First-principles data

Crystal	Space group	System	Theory	Result	measured
monoclinic KNa2Al3F12	C2	-	r²SCAN	crystallographic density Dx 2.59 g/cm^3; E_hull (compound itself excluded from the hull) 50 meV/atom; energy of cohesion 4.93 eV atom⁻¹	-
tetragonal KNa2CuO2	I4mm	-	r²SCAN	mean atomic volume 16.8 A^3/atom	-
monoclinic Si2ON2	Cc	-	r²SCAN	crystallographic density Dx 2.96 g/cm^3; E_hull (compound itself excluded from the hull) 73 meV/atom; energy of cohesion 6.11 eV atom⁻¹	Si2ON2 (orthorhombic, Cmc21): density 2.81 g/cm³ (theoretical (full) density)
orthorhombic NbMoTe2I2	Imm2	-	r2SCAN+rVV10	mean atomic volume 28.2 A^3/atom	-
cubic Co3NiN	Pm-3m	-	r²SCAN	crystallographic density Dx 8.17 g/cm^3; E_hull (compound itself excluded from the hull) 97 meV/atom; energy of cohesion 4.65 eV atom⁻¹; N(EF) 0.99 per eV per atom	-
hexagonal Ac2Ni2Br	P-6m2	-	r2SCAN+rVV10	formation energy per atom -0.85 eV atom⁻¹	-
trigonal BaCoIO6	P312	-	r²SCAN	mean atomic volume 14.3 A^3/atom	-
CaGaGe	P63/mmc	-	r²SCAN	mean atomic volume 22.1 A^3/atom	volume 22.31 Å³/atom (diffraction)
Na2Li2Cu4S5	I-4m2	-	r2SCAN, for the best-conducting or the mean polarisation	energy of the lowest-lying plasmon mode for the most conducting or the mean polarization 1.67 eV	-
CaCdSn	P-62m	wavelength: 633, thickness: 10	r²SCAN	R at 633 nm 63 %; localised surface plasmon Q factor (−ε1/ε2) for 633 nm light 0.03; color coordinate L* 82; a* 1; color coordinate b* 3; chroma √(a*² + b*²) 3	-
tetragonal Li3Rh2	I4/mmm	-	r²SCAN	formation energy per atom 0.32 eV atom⁻¹	-
orthorhombic BeO	Pbam	carriers: holes	PBEsol, with HSE06's band energies	full-matrix-element hole mobility along the axis where it is largest 250 cm²/Vs; weighted hole mobility μ(m*_DOS/me)^(3/2) 280 cm²/Vs; hole momentum relaxation time 91 fs; percentage of hole resistivity due to acoustic phonon scattering (rounded to the nearest 5%) 10 %; valence-band DOS mass m*_DOS based on HSE06 band energies 1.79 m_0	-
cubic CuAlO2	Fd-3m	-	r²SCAN	theoretical band-gap energy 0.11 eV	-
orthorhombic K2CuAuI4	Fmm2	compare: mixture	RPBE against the same mixture	E_RPBE(compound) − E_RPBE(competing-phase mixture) -7 meV/atom	-
monoclinic Cs2TeSe2S2	C2/m	-	r2SCAN+rVV10	theoretical minimum direct energy gap 1.38 eV	-
rhombohedral IO3	R-3	-	r²SCAN	crystallographic density Dx 5.71 g/cm^3; energy of cohesion 2.43 eV atom⁻¹	-
monoclinic Na2NbWO5N	Pc	-	r2SCAN+rVV10	magnetic moment per atom 0.00 μB/atom	-
cubic TiCu5	F-43m	-	r²SCAN	crystallographic density Dx 8.10 g/cm^3; E_hull (compound itself excluded from the hull) 61 meV/atom; energy of cohesion 4.04 eV atom⁻¹; N(EF) 0.84 per eV per atom	-
monoclinic NaGeBr3	Cc	-	r2SCAN+rVV10	mean atomic volume 30.1 A^3/atom	-
Co2Ge3Te3	R-3	-	r2SCAN+rVV10	mean atomic volume 20.5 A^3/atom	-
cubic CaZr3As4	Pm-3m	-	r²SCAN	mean atomic volume 21.2 A^3/atom	-
rhombohedral Y2AsS	R-3m	-	r²SCAN	energy width ΔE of the transparent range above the lowest plasmon resonance 0.26 eV; hyperbolic window width ΔE 0.00 eV; chroma √(a*² + b*²) 17; color coordinate L* 47; a* -6; color coordinate b* -16	-
tetragonal BaZn2Al2	I4/mmm	-	r²SCAN	hyperbolic window width ΔE 0.00 eV; chroma √(a*² + b*²) 4; color coordinate L* 80; a* -3; color coordinate b* 3; plasma energy (minimum over polarisation directions) 4.47 eV	-
orthorhombic IrBeSi	Pnma	-	a learned potential, on a structure that the potential relaxed and DFT didn't	MLIP-relaxed volume (no DFT relaxation) 11.82 A^3/atom; formation energy from a machine-learning potential on its own relaxed structure without DFT relaxation -0.574 eV atom⁻¹; energy relative to competing phases from a machine-learning potential, on a geometry optimized with the potential but not with DFT 3 meV/atom	-
tetragonal Cs2CrSnBr6	P4/mmm	-	r2SCAN+rVV10	magnetic moment per atom 0.40 μB/atom	-
orthorhombic SrNiGe	Pnma	-	r²SCAN	formation energy per atom -0.55 eV atom⁻¹	-
tetragonal Li5SrIr2	P4/mmm	-	r²SCAN	mean atomic volume 15.8 A^3/atom	-
Ga4Ge3O12	C2/m	-	r²SCAN	magnetic moment per atom 0.00 μB/atom	-
cubic LiNbRhTl	F-43m	-	HSE06	theoretical minimum direct energy gap 1.42 eV	-
cubic perovskite RbPbCl3	Pm-3m	-	r2SCAN+rVV10	crystallographic density Dx 3.75 g/cm^3; E_hull (compound itself excluded from the hull) 91 meV/atom; energy of cohesion 3.30 eV atom⁻¹	-
CaIrN	P42/mmc	-	r2SCAN+rVV10	crystallographic density Dx 8.35 g/cm^3; E_hull (compound itself excluded from the hull) -64 meV/atom; energy of cohesion 5.63 eV atom⁻¹; N(EF) 0.32 per eV per atom	-
LiInI	I4/mmm	-	r2SCAN+rVV10	crystallographic density Dx 4.96 g/cm^3; E_hull (compound itself excluded from the hull) 55 meV/atom; energy of cohesion 2.76 eV atom⁻¹; N(EF) 0.12 per eV per atom	-